PBE run on gadolinium aluminate (No. 167) finished: volume = 10.6 Å3/atom; vs experiment: GdAlO3 (Pnma): volume 10.38 Å³/atom (295 K, diffraction)
PET-OMat-S (machine-learned potential) run on CdZnSe2 (R3m), (11-20) surface, 8.3 Å film finished: surface energy = 0.24 J m-2
PBE run on ordered In0.75Ga0.25As (No. 215), germanium atom occupying a gallium lattice site, 1 in 4 finished: lattice parameter along the a axis = 6.096 Å, average distance from the dopant site to its 4 nearest neighbors = 2.566 Å, relative change in volume per atom = 0.875 %
rev-vdW-DF2 run on Fe2AsCl (No. 99), nanosheet, 2 layers finished: cleavage energy = 0.38 J m-2
r2SCAN+D3(BJ) run on ordered Hf0.5Zr0.5SSe (No. 8), nanosheet, 2 layers finished: nearest-neighbor distance averaged over all atoms = 2.583 Å, thickness excluding van der Waals radii = 9.059 Å, average spacing between adjacent layers = 6.056 Å
revTPSS run on CdSnS2 (No. 160), nanosheet, 2 layers (remark: doubtful) finished: E_vac − E_VBM = 6.21 eV
PBEsol run on cubic boron arsenide (110) surface, 6.8 Å film finished: electron affinity χ = 4.90 eV
LDA run on InGa3S4 (P3m1), neutral In vacancy, 32-atom cell (remark: doubtful: the moment doesn't fit the electron count, so bands are partly filled on this k-mesh) finished: total spin moment per cell = 0.778 μ_B, max. atomic spin moment ms = 0.145 μ_B
PBE run on PtPd2Bi3 (11-20) surface (No. 167), 7.4 Å film (remark: doubtful) finished: DOS within ~0.2 eV of EF = 0.711 states/eV per atom
PBE run on CoAl3 (110) surface (No. 123), 9.7 Å film finished: nearest-neighbor distance averaged over all atoms = 2.516 Å, distance between the top and bottom atomic planes of the slab = 8.036 Å, shortest interatomic contact = 2.389 Å
PBEsol run on HfWN2 (No. 187) finished: compression modulus = 320 GPa
PBEsol run on PtPdSe4 (No. 14) finished: lattice parameter along the a axis = 7.809 Å, b = 5.729 Å, unit-cell edge length c = 5.862 Å, volumetric mass density = 7.818 g/cm3, nearest-neighbor distance averaged over all atoms = 2.421 Å, interaxial angle β in the conventional cell = 90.77 degrees
PBE+D3 run on copper disulfide (001) surface (No. 205), 11.4 Å film finished: DOS within ~0.2 eV of EF = 0.447 states/eV per atom
PET-OMat-S (machine-learned potential) run on ordered W0.5Mo0.5Si2 (110) surface (No. 67), 3.9 Å film finished: surface energy = 2.43 J m-2
rev-vdW-DF2 run on alpha-tin selenide, nanosheet, 1 layer (remark: doubtful) finished: cleavage energy = 0.49 J m-2
r2SCAN+rVV10 run on In2GaAsSb2 (010) surface (No. 44), 19.9 Å film finished: E_vac − E_VBM = 4.66 eV
PBE run on InGa3Al2As6 (No. 156) finished: lattice parameter along the a axis = 4.119 Å, unit-cell edge length c = 20.17 Å
MS2 run on ordered GaTe0.25Se0.25S0.5 (No. 8), nanosheet, 2 layers finished: hole effective mass (harmonic mean over directions) = 0.213 m₀
HSE06 run on W3Se5S, nanosheet (remark: doubtful) finished: electron affinity χ = 3.22 eV
PBEsol run on Fe2CoNi2 (110) surface (No. 107), 6.9 Å film finished: magnetization M = 1.73 μB/atom
PW91 run on La2HfTiO7 (No. 74) finished: calculated E_gap = 3.07 eV
PBEsol run on FeNiTe2 (11-20) surface (No. 164), 7.8 Å film (remark: doubtful) finished: surface energy = 0.75 J m-2
PBEsol run on indium monotelluride, nanosheet finished: E_vac − E_VBM = 5.49 eV
PET-MAD-S 1.6 (machine-learned potential) run on CdSe2O5 (C2/c), (001) surface, 10.4 Å film finished: surface energy = 0.28 J m-2
PBE run on AlCu (001) surface (No. 12), 13.0 Å film finished: nearest-neighbor distance averaged over all atoms = 2.495 Å, distance between the top and bottom atomic planes of the slab = 11.22 Å, shortest interatomic contact = 2.442 Å
r2SCAN run on CoSb3 (Im-3), Ni substituting for Co, 12.5% Ni (remark: doubtful) finished: total spin moment per cell = 0.488 μ_B, max. atomic spin moment ms = 0.141 μ_B
PBE run on TiWCu (No. 156), neutral tungsten antisite on the titanium site, 27-atom cell finished: mean outward relaxation of the nearest neighbours around the defect = -0.005 Å, largest host-atom relaxation distance = 0.047 Å
HSEsol run on 2H-ScCuO2 (No. 194) finished: calculated E_gap = 3.63 eV; vs experiment: ScCuO2 (phase not stated): optical gap 3.3 eV
PET-MAD-S 1.6 (machine-learned potential) run on ordered Cd0.5Hg0.5Te (11-20) surface (No. 156), 4.6 Å film finished: surface energy = 0.19 J m-2
SevenNet-0 (machine-learned potential) run on ordered PtSSe0.5Te0.5 (No. 156), bromine atom occupying a sulfur lattice site (site 2 of 2), 1 in 8 (remark: doubtful: it includes the strain energy of another functional's geometry) finished: substitution energy = 0.00 eV
r2SCAN+rVV10 run on ordered AlAs0.875Sb0.125 (No. 5), tin atom occupying an arsenic lattice site (site 1 of 4), 7.14% Sn finished: calculated widest band gap in the vicinity of the Fermi level = 1.158 eV, calculated energy gap between occupied and unoccupied states = 0.000 eV
SCAN run on ordered Hf0.75Ti0.25N (No. 139), neutral hafnium vacancy defect (site 1 of 2), 32-atom cell finished: DOS within ~0.4 eV of EF = 0.304 states/eV per atom